compound & symmetry & system & experiment & theory & remark & volume [Å³ per atom] \\
\hline
Zn3MoN4 & I-42m, no. 121 & - & Zn3MoN4 (Pmn21): volume = 12.33 Å³/atom (295 K, diffraction) & HISS & - & 12.0 \\
CuAlHf2O6 & R3 & at 8 GPa & - & r²SCAN & - & 10.5 \\
Sn6STe5 & P-3m1 & - & - & GGA-PBEsol & - & 29.7 \\
ZrIrBi & F-43m & - & - & r²SCAN+D3(BJ)+SOC & - & 22.0 \\
Sc2HfAu2 & P-3m1, no. 164 & - & - & GGA-PBEsol & - & 21.4 \\
RbBr2 & C2/m & - & - & HSE & - & 42.9 \\
LiYPdSn & F-43m & - & - & PET-OMat-S (machine-learned potential) & - & 19.2 \\
CaCdMgSi2 & I-4m2, no. 119 & - & - & r²SCAN & - & 21.2 \\
VMo6 & R-3m & - & - & r²SCAN+D3(BJ) & - & 15.1 \\
Hf3TaCN3 & Pm-3m & - & - & DFT-LDA & - & 11.1 \\
In3Ga3Sb2As2P2 & Cm, no. 8 & - & - & GGA-PBEsol & - & 26.2 \\
Ca2SF2 & P-3m1, no. 164 & - & - & DFT-LDA & - & 16.5 \\
NbN & I41md, no. 109 & +2.4% biaxial strain in the (001) plane & unstrained NbN (Fm-3m): volume = 10.52 Å³/atom (diffraction) & CHGNet 0.3.0+D3(BJ) (machine-learned potential) & - & 11.0 \\
RbNaMg2As2 & P4mm, no. 99 & - & - & PET-OMAD-S (machine-learned potential) & - & 26.2 \\
La2GaAl2Ge & P-6m2, no. 187 & - & - & HSE & - & 24.0 \\
Sr2AlNbO6 & I4/m, no. 87 & - & - & optPBE-vdW & doubtful & 12.1 \\
Ta3In & P4/mmm, no. 123 & +2.4% uniaxial strain along [001] & - & r²SCAN & - & 18.9 \\
CdHg2Zn2Se5 & I-4m2, no. 119 & -1% biaxial strain in the (001) plane & - & r²SCAN+SOC & - & 26.2 \\
HfTaNi4Si4 & Cmmm, no. 65 & at 10 GPa & - & r²SCAN & - & 12.4 \\
GeC & P-6m2, no. 187 & -3% biaxial strain in the (0001) plane & - & CHGNet 0.3.0 (machine-learned potential) & - & 12.2 \\
ScAgO2 & P63/mmc, no. 194 & -0.5% biaxial strain in the (0001) plane & - & vdW-DF-cx & - & 13.6 \\
SiP & R3m, no. 160 & - & SiP (Cmc21): volume = 20.64 Å³/atom (293 K, diffraction) & vdW-DF3-opt2 & - & 20.3 \\
Pt5InSi & P4/mmm, no. 123 & - & - & r²SCAN & - & 15.9 \\
L11 PdPt & - & - & - & r²SCAN+D3(BJ)-ATM & - & 15.0 \\